DFT results

In2GeS2 [R-3m] by r²SCAN+rVV10 → energy of formation -0.5 eV per atom
TlIrI6 [R-3m] by rev-vdW-DF2 → energy of formation -0.1 eV per atom
NaDyPb2 intermetallic [P4/mmm] by r2SCAN → energy of formation -0.4 eV per atom
Tc [P-3m1] by r²SCAN+rVV10 → energy of formation 0.0 eV per atom
SrHg2Tl2 [I4/mmm] by r2SCAN → energy of formation -0.3 eV per atom
ThHfSn intermetallic [I4/mmm] by PBE → energy of formation -0.4 eV per atom
Zr(SeO3)2 [P21] by r2SCAN → energy of formation -1.8 eV per atom [expt.: Zr(SeO3)2 (phase not stated): formation enthalpy -1609.5 kJ/mol (298.15 K, HF solution calorimetry)]
Li4Ir2PdPt2 intermetallic [R-3m] by r²SCAN+rVV10 → energy of formation -0.3 eV per atom
M'-YTaO4 [P2/c] by r2SCAN → energy of formation -3.6 eV per atom [expt.: formation enthalpy -2067 kJ/mol (M' monoclinic, powder, 298 K, oxide melt solution calorimetry with literature oxide enthalpies)]
Mg2Ti3B2O4 [R-3m] by r2SCAN → energy of formation -2.3 eV per atom
calcium silver arsenide CaAgAs [Pnma] by r2SCAN → energy of formation -0.9 eV per atom
lutetium tungsten oxide Lu6WO12 [R-3] by r2SCAN → energy of formation -3.6 eV per atom